1. Zr-Ir-Zn-In compound ZrIrZnIn (No. 216), uniaxial strain ε = +2% along [110]: DFT-PBEsol (remark: without LO-TO splitting) top zone-centre optical mode 201 cm-1
2. Zr2Zn3Al (Pmm2): DFT-PBEsol (remark: without LO-TO splitting) top zone-centre optical mode 352 cm-1
3. Ba2Zn4AlGaGe2 (No. 38), constrained to the Ba2Zn4AlGaSn2 lattice: DFT-r2SCAN (remark: without LO-TO splitting) top zone-centre optical mode 233 cm-1
4. Ni8Al3B (P422): DFT-PBEsol (remark: without LO-TO splitting) top zone-centre optical mode 583 cm-1
5. V-In compound V2In (No. 139), (001)-plane biaxial strain: -2%: N12 (remark: without LO-TO splitting) top zone-centre optical mode 301 cm-1
6. Nb-Pt-Zn compound NbPtZn (No. 187): DFT-r2SCAN (remark: without LO-TO splitting) top zone-centre optical mode 238 cm-1
7. Ba-Zn-Ni compound BaZn2Ni (No. 166): DFT-PBEsol (remark: without LO-TO splitting) top zone-centre optical mode 213 cm-1
8. rock-salt GaN (No. 225): DFT-r2SCAN (remark: without LO-TO splitting) top zone-centre optical mode 252 cm-1 [measured: GaN (F-43m): highest zone-centre phonon = 552 cm⁻¹]
9. AlGa2P2Sb (No. 8), (100)-plane biaxial strain: +2%: DFT-r2SCAN (remark: without LO-TO splitting) top zone-centre optical mode 414 cm-1
10. Au-In-Sn compound AuInSn (No. 131): DFT-PBEsol (remark: without LO-TO splitting) top zone-centre optical mode 145 cm-1
11. TiRuAuSn (I-4m2): DFT-PBEsol (remark: without LO-TO splitting) top zone-centre optical mode 242 cm-1
12. ZrSeTe (No. 186): r²SCAN+D3(BJ) (remark: without LO-TO splitting) top zone-centre optical mode 239 cm-1
13. AuCd-type NbPt, strained +3.6% in shear between [010] and [001]: DFT-r2SCAN (remark: without LO-TO splitting) top zone-centre optical mode 207 cm-1
14. cesium calcium chloride (Cs2CaCl4) (No. 139): r²SCAN+D4 (remark: without LO-TO splitting) top zone-centre optical mode 289 cm-1
15. Zr-Fe-Rh-Ga compound ZrFeRhGa (No. 216), (001)-plane biaxial strain: +0.75%: HSEsol (remark: without LO-TO splitting) top zone-centre optical mode 257 cm-1
16. RbLiGeF6 (No. 149): DFT-r2SCAN (remark: without LO-TO splitting) top zone-centre optical mode 612 cm-1
17. C3IN (No. 11), constrained to the C3BrN lattice: HSE06+D3 (remark: without LO-TO splitting) top zone-centre optical mode 2391 cm-1
18. Ta-Nb compound Ta5Nb (No. 65): DFT-HSE06 (remark: without LO-TO splitting) top zone-centre optical mode 196 cm-1
19. vanadium tungsten carbide (V4WC4) (No. 87): PET-OMAD-S (machine-learned potential) (remark: without LO-TO splitting) top zone-centre optical mode 729 cm-1
20. sodium palladium hydride (NaPd2H) (No. 227): DFT-PBEsol (remark: without LO-TO splitting) top zone-centre optical mode 1354 cm-1
21. full-Heusler YPd2Sn: MACE-MPA-0 (machine-learned potential) (remark: without LO-TO splitting) top zone-centre optical mode 164 cm-1
22. stannite-type Cu2ZnSnSe4, (110)-plane biaxial strain: +1%: DFT-r2SCAN (remark: without LO-TO splitting) top zone-centre optical mode 225 cm-1 [measured: unstrained Cu2ZnSnSe4 (I-4): highest zone-centre phonon = 236 cm⁻¹ (powder, Raman)]
23. Fr2AsOCl4F (No. 107), -2.4% uniaxial deformation along [001], cell otherwise fixed: DFT-PBEsol (remark: without LO-TO splitting) top zone-centre optical mode 834 cm-1
24. AlAuOSe (Cmme): MACE-MPA-0 (machine-learned potential) (remark: without LO-TO splitting) top zone-centre optical mode 498 cm-1
25. Hf2GeS4Se2 (No. 8), -1.5% uniaxial deformation along [010], cell otherwise fixed: r²SCAN+D3(BJ) (remark: without LO-TO splitting) top zone-centre optical mode 364 cm-1
26. hafnium titanium sulfide (Hf5TiS6) (No. 189), (0001)-plane biaxial strain: +2%: DFT-r2SCAN (remark: without LO-TO splitting) top zone-centre optical mode 351 cm-1
27. CdPbSSe (No. 187): rev-vdW-DF2 (remark: without LO-TO splitting) top zone-centre optical mode 223 cm-1
28. yttrium nickel phosphide (YNiP) (No. 194): DFT-PBEsol (remark: without LO-TO splitting) top zone-centre optical mode 370 cm-1
29. Zr4InO2S (No. 187): DFT-PBEsol (remark: without LO-TO splitting) top zone-centre optical mode 420 cm-1
30. CaVSb2 (R3m): DFT-PBEsol (remark: doubtful: it relaxed to a cell whose proportions differ from the given one's by over 8%; without LO-TO splitting) top zone-centre optical mode 206 cm-1
31. francium gallium telluride (FrGaTe2) (No. 194): DFT (LDA) (remark: without LO-TO splitting) top zone-centre optical mode 179 cm-1
32. barium tantalum selenide (BaTa2Se6) (No. 162): DFT-HSE06 (remark: without LO-TO splitting) top zone-centre optical mode 234 cm-1